Simulation summary

We ran PBEsol on ordered W0.5Mo0.5N [Imm2] and found that its unit-cell parameter a is 2.844 angstrom, its lattice parameter b is 11.39 angstrom, its cell length c is 4.928 angstrom, its density ρ is 12.80 g/cc, its mean distance to the closest neighbouring atom is 2.161 angstrom and its shortest interatomic distance is 2.156 angstrom. When CdCl2 [R-3m] is calculated with PBE0@PBE, the calculated bandgap is 5.49 eV. Experimentally, it has a band gap of 6.4 eV (single crystal, near-normal-incidence reflectance). We ran PBEsol on the (11-20) surface of Al2PSb [R3m] (8.3 Å film) (remark: doubtful: it includes the strain energy of another functional's geometry) and found that its γ_surf is 0.64 J/m². When the (11-20) facet of PbSnSeTe [R3m] (6.7 Å slab) is calculated with PBEsol, the calculated minimum vertical band gap is 0.784 eV.